First-principles data

| crystal | space group | case | observed | theory | remark | vacuum work function [eV] |
|---|---|---|---|---|---|---|
| Ga5SnTi4(110) | #83 | 13.4 Å film | - | HSEsol | - | 3.63 |
| KOsOBr4 | - | Ba substituting for K in a sheet, 1 in 4 | - | HSE06 | doubtful: this k-mesh is coarse for a metal | 6.70 |
| Al3Pd2RhZr3(10-10) | #189 | 12.4 Å film | - | HSE06 | - | 3.68 |
| MoO2 | - | (111) film, about 8 Å thick, with S for the outermost O | - | LDA | - | 5.70 |
| AgLa8Sn2(010) | #12 | 8.0 Å film | - | HSE06 | - | 2.95 |
| Al5Co2Cu2Ir(010) | #12 | 6.0 Å film | - | r²SCAN | - | 4.71 |
| Co2IrW(010) | #63 | 8.9 Å film | - | optB88-vdW | doubtful | 4.73 |
| GeHfMo(001) | #62 | 4.1 Å film | - | BEEF-vdW | - | 4.51 |
| GaNZr3(110) | #63 | 9.7 Å film | - | LDA | - | 3.54 |
| BaAg2Sn2 | I4/mmm | (100) surface, 7.2 Å film | - | PBEsol | - | 3.78 |
| BaAuSn | - | (11-20) film, about 12 Å thick, with Si for the outermost Sn | - | HSE06 | - | 3.17 |
| AuCaLaPd(110) | #216 | 12.7 Å film | - | HSEsol+SOC | - | 2.75 |
| MnP-type PdGe | Pnma | (110) surface, 4.5 Å film | - | SOGGA | - | 4.67 |
| Te2Ti | #186 | sheet, 3 layers | Te2Ti (1T-CdI2 type, P-3m1): work function 5.5 eV ((001) face, very-low-energy electron diffraction) | r2SCAN+D3(BJ)-ATM+SOC | - | 4.95 |
| Ta6Zn7 | R-3m | (10-11) surface, 4.3 Å film | - | HISS | - | 4.15 |
| Ti2SiAsTe2 | - | neutral Si vacancy in a sheet, 24-atom cell | - | HISS | - | 4.69 |
| La2ScAg | P4mm | (110) surface, 20.1 Å film | - | HSE06 | - | 2.93 |
| CsPo(11-20) | #194 | 12.4 Å film | - | r²SCAN | doubtful | 2.97 |
| PdTi5(110) | #123 | 8.2 Å film | - | BLYP | - | 3.53 |
| Co2IrSc4(10-11) | #166 | 11.2 Å film | - | PBEsol | - | 2.94 |
| NiPt8(100) | #139 | 8.2 Å film | - | GAM | doubtful | 5.07 |
| CaSb(10-10) | #194 | 12.3 Å film | - | PBEsol | doubtful: the cells may differ in a second way, such as a distortion that only some of them made, so their differences needn't come from the stated change | 3.07 |
| Al3Rh(0001) | #194 | 3.9 Å film | - | rev-vdW-DF2 | - | 3.40 |
| Al2Au7Cu(100) | #139 | 8.3 Å film | - | SG4 | - | 4.72 |
| Nb4Sn3(101) | #139 | 10.6 Å film | - | mBEEF | - | 3.75 |
| Ba3Ga2Pt7(100) | #12 | 13.8 Å film | - | HSE06 | - | 3.29 |
| NiPtZn3(001) | #15 | 4.3 Å film | - | HSE12s+SOC | - | 4.50 |
| Au3CuIn2Sn6(10-10) | #164 | 11.4 Å film | - | PBEsol | - | 4.16 |
| Al3Ga2Zr(001) | #15 | 15.6 Å film | - | TM | - | 4.07 |
| Au3Mg2Y3Zn(010) | #38 | 6.5 Å film | - | r²SCAN | - | 3.25 |
| CoNi2Pt(100) | #139 | 5.4 Å film | - | PBEsol | - | 5.07 |
| BaMg3(110) | #225 | 16.5 Å film | - | vdW-DF-cx | - | 1.36 |